Simulation summary

formula; symmetry; case; theory; remark; longitudinal speed of sound in a polycrystal [km/s]; transverse speed of sound in a polycrystal [km/s]; elastic Debye temperature [K]; lab value
galena (lead(II) sulfide); #225; -; WC; -; 3.752; 2.088; 233.4; longitudinal speed of sound 3460 m/s (NaCl type), transverse speed of sound 2.049 km/s (295 K, Voigt-Reuss-Hill average of measured elastic constants), Debye temperature 228 K
Cu₃FeSe₄; #215; -; SevenNet-l3i5 (machine-learned potential); -; 3.047; 1.461; 174.0; -
FeCo₂Ir₂ZnGa₂; #123; superlattice, 2/2 stacking; r2SCAN; -; 5.213; 2.807; 400.8; -
WFePt2; P4/mmm; -; r2SCAN; -; 4.883; 2.698; 366.2; -
BaCo3Pb2; P6/mmm; -; HISS; doubtful: the cell isn't fully relaxed; 2.753; 0.923; 108.6; -
cubic magnesium silicide; -; -; PBEsol; -; 7.665; 4.795; 569.2; Debye temperature 450 K
FeCoRuGe; #216; superlattice, 1/1 stacking; r2SCAN; -; 5.917; 2.961; 425.9; -
MgZrCo₄; #216; -; EAM (force field); -; 5.862; 2.938; 406.3; -